Computed values

| Compound | Symmetry | System | Functional | Remark | Calculated band gap E_g [eV] | measured |
|---|---|---|---|---|---|---|
| MgZnTe2 | P-4m2, No. 115 | - | GW (G0W0 from PBEsol) | - | 2.56 | - |
| WSSe | - | two-dimensional crystal, bilayer, 0° twist, Se at the hollow site | LDA+SOC | - | 0.91 | - |
| WTe2 | - | sheet | rev-vdW-DF2 | - | 1.11 | - |
| L12 NbCo3 | Pm-3m | - | RPBE | - | 0.00 | - |
| zinc-blende AlP | - | - | GW (G0W0 from PBE) | - | 2.37 | band gap 2.5 eV (4 K, excitonic edge of the indirect gap) |
| PbHfO3 | P4mm, No. 99 | - | PBEsol | - | 2.19 | PbHfO3 (perovskite, Pbam): band gap 3.4 eV (optical measurement) |
| Janus SnSSe | P3m1 | - | HSE06 | - | 1.45 | SnSSe (alloy, P-3m1): band gap 1.59 eV (nanostructure, diffuse reflectance) |
| SnSe2 | I-42d | - | PBE0 | - | 2.62 | SnSe2 (P-3m1): band gap 1.0 eV |
| TaWS2Se2 | Pm, No. 6 | - | PBE+D3(BJ) | - | 0.00 | - |
| Sn2GeSiO8 | Pm, No. 6 | - | HSE06@PBE | - | 3.39 | - |
| Cs2SnGeI4Br2 | Pmmm | 2 + 2 superlattice | PBEsol | - | 0.92 | - |
| Cs2CdPbBr3Cl3 | R-3m, No. 166 | superlattice with a 2 + 2 repeat | PBE0@PBE | - | 3.59 | - |
| In3PAsSb | Imm2, No. 44 | - | HSE06 | - | 0.43 | - |
| CdMgZn2S4 | P3m1, No. 156 | - | LDA | - | 1.48 | - |
| Li2BrCl | R-3m, No. 166 | superlattice with a 1 + 1 repeat | revPBE+D3(BJ) | - | 5.48 | - |
| TiVMo2N4 | P-6m2, No. 187 | superlattice with a 1 + 1 repeat | PBEsol | - | 0.00 | - |
| WMoS2TeSe | P3m1, No. 156 | superlattice with a 2 + 2 repeat | r2SCAN | - | 0.28 | - |
| SrTiO3 | P4mm, No. 99 | - | GW (G0W0 from PBE) | doubtful: the step to a band edge, which was taken from another method's bands, may not hold here | 3.36 | SrTiO3 (Pm-3m): band gap 3.2 eV (298 K) |
| HfBiZn | P4/mmm, No. 123 | superlattice with a 1 + 1 repeat | r2SCAN | - | 0.00 | - |
| BiSbSe3 | - | two-dimensional crystal, bilayer, 180° twist, Se on top of Bi | PBE+D3(BJ) | - | 0.43 | - |
| La4BiSbO4 | P4/mmm, No. 123 | superlattice with a 1 + 1 repeat | r2SCAN | - | 0.00 | - |
| K4Ag2AsP | Amm2, No. 38 | superlattice with a 1 + 1 repeat | r²SCAN+D3(BJ) | - | 1.46 | - |
| AlBN2 | P3m1, No. 156 | - | HSE06 | - | 5.50 | - |
| ZrNbHfCN2 | P4/mmm, No. 123 | superlattice with a 1 + 1 repeat | LDA | - | 0.00 | - |